DFT results

Formula  Theory  Remark  Top optical phonon [cm⁻¹]  expt.
WZ aluminum arsenide  PET-OMAD-S+D3(BJ) (machine-learned potential)  without LO-TO splitting  365  AlAs (zinc blende, F-43m): highest zone-centre phonon = 363 cm⁻¹ (Raman)